Computed values

BEEF-vdW run on tetragonal GeO2 finished: formation energy per atom = -1.55 eV/atom; vs lab value: formation enthalpy -580 kJ/mol (tetragonal, 298 K)
DFT (r2SCAN) run on fluorite-type CoSi2 finished: formation energy per atom = -0.40 eV/atom; vs lab value: formation enthalpy -24.6 kcal/mol (298 K)
DFT-LDA run on cristobalite-type BPO4 in I-4 finished: formation energy per atom = -2.65 eV/atom
BEEF-vdW run on Heusler Co2TiSn in #225 finished: formation energy per atom = -0.35 eV/atom; vs lab value: formation enthalpy -154 kJ/mol (powder, 298 K, high-temperature direct synthesis calorimetry)
r²SCAN+rVV10 run on YCu in Pm-3m finished: formation energy per atom = -0.21 eV/atom; vs lab value: formation enthalpy -39 kJ/mol
HSE06+D3 run on cubic EuTiO3 finished: formation energy per atom = -3.36 eV/atom
revPBE+D3 run on Li3Al2 in #166 finished: formation energy per atom = -0.22 eV/atom
rVV10 run on Ba3Ta2Se9 in P21/c finished: formation energy per atom = -1.29 eV/atom